First-principles data

At the HSE06+D3(BJ) level, C22H12Te4 in P-1 shows a theoretical lowest direct bandgap of 1.631 eV and a hole eff. mass (directional harmonic avg.) of 1.908 m0.
According to GLLB-SC, C3S8 in P-1 has a theoretical lowest direct bandgap of 2.675 eV.
According to PBEsol, calcite-type iron borate (-2% axial strain in the [0001] direction) has a theoretical lowest direct bandgap of 0.627 eV.
At the GW (G0W0 from HSE06) level, C2CaO6Sn in R-3 shows a theoretical lowest direct bandgap of 6.046 eV.
According to r²SCANh, Sn3HfS3Se5 in P3m1 (+2% biaxial strain in the (0001) plane, other dimensions held) has a theoretical lowest direct bandgap of 1.935 eV and a median ħω of optical transitions of 5.453 eV.
At the HSE06+D3(BJ) level, C4H8N12S6 in P2_1/c shows a theoretical lowest direct bandgap of 1.191 eV.
According to HSEsol, ordered Ti0.25Zr0.75S0.25Se1.75 in P3m1 (ε_biax = +2.4% in the (0001) plane) has a theoretical lowest direct bandgap of 0.897 eV.
At the HSE06@PBE level, tin dioxide in Fd-3m (shear strain of +4.5% between the [110] and [001] directions) shows a theoretical lowest direct bandgap of 3.503 eV. In experiments on unstrained SnO2 (P42/mnm), the band gap is 3.6 eV (300 K, optical).
According to MS2, strontium nickelate in P6_3mc has a theoretical lowest direct bandgap of 2.067 eV.
At the PBEsol+D3(BJ) level, stibnite (antimony trisulfide) shows a theoretical lowest direct bandgap of 1.178 eV. Experimentally, it has a smallest direct gap of 1.72 eV (single crystal, direct, optical absorption).
According to PBEsol, STe2Zn3 in P3m1 has a theoretical lowest direct bandgap of 0.259 eV.
According to GW (G0W0 from r²SCAN), delta-GaSe in P63mc has a theoretical lowest direct bandgap of 2.221 eV. In the lab, GaSe (P63mc) shows a band gap of 2.3 eV (film, 3 layers, 77 K, scanning tunnelling spectroscopy).
At the HSE06 level, zinc blende Si0.5Sn0.5 shows a theoretical lowest direct bandgap of 1.358 eV and a median ħω of optical transitions of 3.799 eV.
At the r²SCAN0 level, chalcopyrite copper indium telluride shows a theoretical lowest direct bandgap of 1.845 eV. In experiments on it, the band gap is 0.95 eV (chalcopyrite, 298 K).
According to HISS, cubic perovskite barium zirconate (ε_biax = -3% in the (110) plane) has a theoretical lowest direct bandgap of 5.598 eV and a hole eff. mass (directional harmonic avg.) of 1.168 m0. As measured, unstrained BaZrO3 (cubic perovskite, Pm-3m) has a smallest direct gap of 5.3 eV (Γ-Γ).
According to B1WC, ordered Mg0.25Hg0.75Se0.25Te0.75 in R3m has a theoretical lowest direct bandgap of 0.451 eV.